{"formula": "Cu2HgGeS3Se", "sg": "Cm", "xc": "DFT (PBEsol)", "lattice constant a [Å]": 7.851, "lattice constant b [Å]": 7.838, "lattice constant c [Å]": 6.575, "density [g/cm³]": 5.850, "mean distance to the nearest neighbour [Å]": 2.320, "β of the conventional cell [°]": 126.1}
{"formula": "Hg7S2Te5", "sg": "R3m", "xc": "HSE06 hybrid DFT", "remark": "doubtful: it includes the strain energy of another functional's geometry", "formation energy [eV/atom]": -0.2}
{"formula": "Mg5Pd4Pt", "sg": "P4/mmm", "case": "[100], [001] shear strain component = +1.12%", "xc": "r2SCAN meta-GGA", "energy relative to the unstrained cell [meV/atom]": 0.457, "shear stress [GPa]": 0.846}
{"formula": "Ta5Fe", "sg": "Cmmm", "xc": "MACE-MPA-0 (machine-learned potential)", "formation energy [eV/atom]": 0.0}
{"formula": "Ba3ZnP2O", "sg": "P4/mmm", "xc": "MACE-MPA-0 (machine-learned potential)", "bulk modulus [GPa]": 33}
{"formula": "AuAlTe2", "sg": "I-42d", "xc": "PET-OMat-S (machine-learned potential)", "remark": "without LO-TO splitting", "highest zone-center phonon [cm-1]": 292}
{"formula": "Ba5Sb2OTe", "sg": "P4/mmm", "xc": "PBEsol+D3(BJ)", "remark": "doubtful: it includes the strain energy of another functional's geometry", "formation energy [eV/atom]": -1.6}
{"formula": "BaCo6As2", "sg": "P4/mmm", "xc": "PET-OMat-S (machine-learned potential)", "formation energy [eV/atom]": -0.2}
{"formula": "Pd3TeSSe4", "sg": "P3m1", "xc": "r2SCAN+D3(BJ)", "formation energy [eV/atom]": -0.3}
{"formula": "PtAu4Cu3", "sg": "Pmmm", "xc": "r2SCAN meta-GGA", "computed band gap [eV]": 0.0}
{"formula": "PdSe5SF2", "sg": "P1", "xc": "HSE06 hybrid DFT", "computed band gap [eV]": 1.8}
{"formula": "Y3Ta2N5O2", "sg": "I4/mmm", "case": "P = 5 GPa", "xc": "DFT (PBEsol)", "remark": "doubtful: the gap is so narrow that the bands may be inverted", "hole mass (harmonic mean over directions) [m_e]": 0.147}
{"formula": "Co2Fe", "sg": "I4/mcm", "xc": "DFT (PBEsol)", "volume [Å³/atom]": 11}
{"formula": "MgGeN2", "sg": "R-3m", "case": "+0.5% uniaxial strain along [1-100]", "xc": "HSE06 hybrid DFT", "volume [Å³/atom]": 9}
{"formula": "C9H5F3MoO3", "sg": "P1", "case": "at 2 GPa", "xc": "DD-r2SCANH", "computed smallest direct gap [eV]": 5.771}
{"formula": "delafossite copper aluminum dioxide", "sg": "R-3m", "case": "ε_[0001] = +1%, uniaxial", "xc": "LAK", "energy relative to the unstrained cell [meV/atom]": 1.567, "uniaxial stress, positive in tension [GPa]": 5.493}
{"formula": "La5CoSn", "sg": "P4/mmm", "xc": "r2SCAN meta-GGA", "volume [Å³/atom]": 30}
{"formula": "Hf4Mn", "sg": "Ibam", "xc": "DFT (PBEsol)", "magnetic moment [μB/atom]": 0.1}
{"formula": "body-centered cubic nickel", "xc": "r2SCAN meta-GGA", "magnetic moment [μB/atom]": 0.6, "measured": "Ni (bcc, Im-3m): saturation moment per atom 0.52 μB (film under 3.5 nm thick on GaAs(001))"}
{"formula": "HgSb2SeSCl2", "sg": "Cm", "case": "+1% biaxial strain in the (100) plane", "xc": "GW (G₀W₀@HSE06)", "computed band gap [eV]": 2.3}
{"formula": "Y4LuP5", "sg": "I4/m", "xc": "vdW-DF2", "remark": "doubtful: it includes the strain energy of another functional's geometry", "formation energy [eV/atom]": -1.7}
{"formula": "C7H7Cl2CuN7", "sg": "P-1", "xc": "r2SCAN+D3(BJ)", "remark": "doubtful: two programs disagree under rVV10", "longest distance from Cl to its first shell of neighbours [Å]": 2.899}
{"formula": "cadmium germanium diphosphide chalcopyrite", "case": "biaxial ε∥ = +1.6%, (110) plane", "xc": "r2SCAN meta-GGA", "computed band gap [eV]": 1.1, "measured": "unstrained CdGeP2 (I-42d): band gap 1.72 eV"}
{"formula": "MgAu4As2", "sg": "P42/mnm", "xc": "HSE06 hybrid DFT", "density of states within about 0.4 eV of the Fermi level [states/eV per atom]": 0.152}